Computed values

compound; space group; system; method; remark; result; experimental value
Y3Co2Zn4; P-6, #174; -; PBEsol; -; formation energy per atom -0.3 eV per atom; -
ZrSi3O8; Cmmm, #65; -; PBEsol; -; "lowest zone-center optical phonon frequency (negative if imaginary) -81.11 cm-1; mean high-frequency relative permittivity 4.099; directionally averaged long-wavelength refractive index 2.025"; -
V2TiZr2N5; R3m; -; PBEsol+DMFT; -; calculated electronic band gap 0.0 eV; -
C7H8S; P21, #4; at 2 GPa; HSE06+D3; -; calculated electronic band gap 4.6 eV; -
oxygen difluoride (OF2); Fm-3m, #225; -; LDA; doubtful: it includes the strain energy of another functional's geometry; energy relative to the Pnma phase 1210 meV atom⁻¹; -
SrCd4Ge3; P4/mmm, #123; -; r2SCAN; doubtful; "mean distance to the closest neighbouring atom 2.808 Å; unit-cell edge length c 8.783 Å; average of the 4 shortest interatomic distances from the Cd site 2.808 Å"; -
LiIrSi2O6; R3, #146; -; HISS; doubtful; average electron effective mass 0.82 m0; -
Zn5Ir6Al; Immm, #71; +1% uniaxial strain along [100]; PBEsol; -; "mean density of states in a window of roughly ±0.4 eV centred on E_F 0.727 states/eV per atom; strain-induced change in total energy 1.131 meV atom⁻¹; σ (uniaxial, tension positive) 2.718 GPa"; -
AlGaN2; P-3m1; -; r2SCAN; -; volume per atom 9 Å³/atom; -
W3MoCu2Al10; P4/mmm; -; PBEsol; -; calculated electronic band gap 0.0 eV; -
RhTeCl; C2/m, #12; +1.2% shear strain between [001] and [010]; HSE06+D3; doubtful; average electron effective mass 0.46 m0; -
EuZnSbF; P4/nmm, #129; +0.75% shear strain between [001] and [100]; PBEsol+SOC; -; magnetic moment 1.7 μB/atom; -
MoW3SSe7; P3m1, #156; -; HSE06+D3(BJ); doubtful: it includes the strain energy of another functional's geometry; formation energy per atom -0.7 eV per atom; -
cubic perovskite barium zirconate; -; started as Pm-3m; rigid-ion Morse (force field); -; volume per atom 15 Å³/atom; volume = 14.73 Å³/atom (diffraction)
Hf4BP3; Pm-3m; at 1.5 GPa; r2SCAN; -; mean density of states in a window of roughly ±0.2 eV centred on E_F 0.319 states/eV per atom; -
Be2CuScTe4; Aem2, #39; -; MVS; -; average electron effective mass 1.08 m0; -